Calculated properties

crystal & symmetry & system & experiment & functional & remark & result \\
\hline
Li2CdZnP2 & R3m & - & - & rVV10 & - & formation enthalpy -0.5 eV/atom \\
BaVSbO$_{6}$ & P312 & - & - & r²SCAN+D3(BJ) & without LO-TO splitting & highest Γ-point phonon frequency 703 cm-1 \\
ZnGa$_{2}$Se$_{3}$S & Cm & - & - & PBEsol & - & longitudinal sound velocity v$_{l}$ (polycrystalline) 4.064 km/s; v$_{t}$ (polycrystal) 2.333 km/s; θ$_{D}$ from the mean sound velocity 272.9 K \\
LaHg$_{3}$Al & I4mm & +1% (001) biaxial strain, out-of-plane dimension fixed & - & v2-sregTM & - & density of states N(E) averaged over approximately E$_{F}$ ± 0.2 eV 0.427 states/eV per atom \\
MoCuNi$_{2}$ & I4/mmm & in the MoPtNi$_{2}$ lattice & - & PBEsol & doubtful & c-axis unscreened plasma energy 2.695 eV \\
SrNiF$_{6}$ & R$\bar{3}$m & P = 4 GPa & SrNiF6 (R-3m) at ambient pressure: volume = 12.02 Å³/atom (diffraction) & PET-OMAD-S (machine-learned potential) & - & V/N 11 Å3/atom \\
GaBNP & P3m1 & at 8 GPa & - & GLLB-SC & - & calculated electronic band gap 1.0 eV \\
CuNiO$_{2}$ & C2/m & +0.5% (001) biaxial strain & - & PET-OMat-S (machine-learned potential) & - & minimum optical phonon frequency ω$_{min}$ at the Γ point (imaginary modes negative) 146.1 cm-1 \\
In$_{5}$Ga$_{2}$P$_{5}$As$_{2}$ & R3m & - & - & PET-MAD-S 1.6 (machine-learned potential) & - & elastic constant C$_{44}$ 28.72 GPa; Poisson's ratio from the Hill-averaged bulk and shear moduli 0.284; empirical Vickers hardness estimate 4.896 GPa; longitudinal sound velocity v$_{l}$ (polycrystalline) 4.708 km/s; v$_{t}$ (polycrystal) 2.585 km/s; θ$_{D}$ from the mean sound velocity 293.8 K \\
delta-NbNi$_{3}$ & - & -1% axial strain in the [010] direction & - & PET-OMAD-S (machine-learned potential) & - & minimum optical phonon frequency ω$_{min}$ at the Γ point (imaginary modes negative) 141.8 cm-1 \\
WRhO$_{4}$ & Cmmm & - & - & PBEsol & - & density 9.009 g/cc; mean nearest-neighbour (NN) spacing 1.952 Å; unit-cell parameter a 6.511 Å; unit cell dimension b 6.676 Å; c 2.974 Å; mean Rh-site bond distance (CN = 6) 2.010 Å \\
ordered W$_{0.5}$Mo$_{0.5}$Te$_{0.75}$S$_{0.75}$Se$_{0.5}$ & Pm & - & - & rVV10 & doubtful: it relaxed to a cell whose proportions differ from the given one's by over 8% & hole effective mass m$_{h}$* harmonically averaged over directions 1.140 mₑ; polycrystalline shear modulus in the Voigt-Reuss-Hill approximation 26.90 GPa; Hill-averaged Young's modulus 67.77 GPa; ω$_{max}$(Γ) of the simulation cell 377.7 cm-1; energy of mixing ΔE$_{mix}$ (reference states: WMoS$_{3}$Se and WMoTe$_{3}$Se, both in space group R3m) -2.742 meV/atom; Poisson's ratio from the Hill-averaged bulk and shear moduli 0.260 \\
Sr$_{2}$PdPtGe$_{6}$ & Amm2 & - & - & AM05 & doubtful: it includes the strain energy of another functional's geometry & formation enthalpy -0.6 eV/atom \\
NaKO & R3m & - & - & MACE-MPA-0 (machine-learned potential) & - & elastic constant C$_{44}$ 16.00 GPa; Poisson's ratio from the Hill-averaged bulk and shear moduli 0.269; longitudinal sound velocity v$_{l}$ (polycrystalline) 4.815 km/s; v$_{t}$ (polycrystal) 2.706 km/s; θ$_{D}$ from the mean sound velocity 331.8 K \\
AgSn$_{2}$ & Fm$\bar{3}$m & -0.8% (111) biaxial strain & - & r2SCAN & - & strain energy per atom -0.262 meV/atom; avg. in-plane stress (+ = tension) 0.392 GPa \\
YAuOSe & P4/nmm & - & - & HSE06 & - & calculated electronic band gap 1.3 eV \\